Simulation summary

Task: estimate the MACE-MPA-0 (machine-learned potential) result for Fe5Co2Ni5 in C2/m, monoclinic.
Answer: volume per atom 11.4 Å^3/atom

Task: estimate the r2SCAN result for Sr2IrCdIn in Cm, monoclinic.
Answer: volume per atom 28.8 Å^3/atom

Q: What does r2SCAN give for In3P2As in P63mc?
A: The volume per atom is 26.6 Å^3/atom.

Q: What does r2SCAN give for AuSbTe in C2/m, monoclinic?
A: The volume per atom is 28.3 Å^3/atom.

Q: What does r2SCAN give for YRh2Zn4 in P4_2/mnm, tetragonal?
A: The volume per atom is 16.2 Å^3/atom.

Task: estimate the PBEsol result for AgInTe2 in Pna2_1, orthorhombic.
Answer: volume per atom 33.0 Å^3/atom
Measurements on AgInTe2 (I-42d) find a volume of 33.02 Å³/atom (diffraction).

Task: estimate the SevenNet-l3i5+D3(BJ) (machine-learned potential) result for GdYSc2O6 in Pmn21.
Answer: volume per atom 12.4 Å^3/atom

Q: What does PET-OMat-S+D3(BJ) (machine-learned potential) give for TaTe4I in P-1, triclinic?
A: The volume per atom is 30.8 Å^3/atom.

Task: estimate the PET-OMat-S (machine-learned potential) result for Sr4Ag in Fdd2.
Answer: volume per atom 49.1 Å^3/atom

Q: What does MACE-MPA-0 (machine-learned potential) give for BaSr2RuSb2O6 in P3m1, trigonal?
A: The volume per atom is 16.8 Å^3/atom.

Q: What does PBEsol give for CsScTe2 in Cmcm, orthorhombic?
A: The volume per atom is 34.5 Å^3/atom.

Q: What does MACE-MPA-0 (machine-learned potential) give for KBa2BiO5 in Immm, orthorhombic?
A: The volume per atom is 19.9 Å^3/atom.

Task: estimate the SevenNet-l3i5 (machine-learned potential) result for Mg5ZnGa6 in Immm, orthorhombic.
Answer: volume per atom 18.9 Å^3/atom

Q: What does SevenNet-0 (machine-learned potential) give for CoPTe in Pbca, orthorhombic?
A: The volume per atom is 16.7 Å^3/atom.

Task: estimate the PBEsol result for Cs2Ni3Te4 in Fmmm.
Answer: volume per atom 30.2 Å^3/atom

Q: What does vdW-DF2 give for SrMgAl2Si2 in P-3m1?
A: The volume per atom is 22.0 Å^3/atom.

Task: estimate the r2SCAN result for Ti3MoFe2 in P4/mmm, tetragonal.
Answer: volume per atom 13.8 Å^3/atom

Task: estimate the PBEsol result for ordered Ta0.5Nb0.5N in Imm2, orthorhombic.
Answer: volume per atom 10.7 Å^3/atom

Q: What does r2SCAN+rVV10 give for Ti2ZrMoS8 in C2/m, monoclinic?
A: The volume per atom is 20.0 Å^3/atom.

Task: estimate the MACE-MPA-0 (machine-learned potential) result for ordered In0.5Al0.5ScO3 in Cm, monoclinic.
Answer: volume per atom 11.8 Å^3/atom

Task: estimate the r2SCANh result for SrInGaO4 in Imma, orthorhombic.
Answer: volume per atom 13.6 Å^3/atom

Q: What does r2SCAN+D3(BJ) give for tetragonal H4NI?
A: The volume per atom is 13.4 Å^3/atom.

Q: What does PBEsol give for Mg3YLu2Ir2Au in Amm2?
A: The volume per atom is 20.0 Å^3/atom.

Q: What does LDA give for Zn4SSeTe2 in I-42m?
A: The volume per atom is 24.1 Å^3/atom.